First-principles data

Mg2Cu (space group Fddd) was studied in r²SCAN, where its cell volume per atom equals 17.6 Å³/atom. In experiments on it, the volume is 18.22 Å³/atom (diffraction).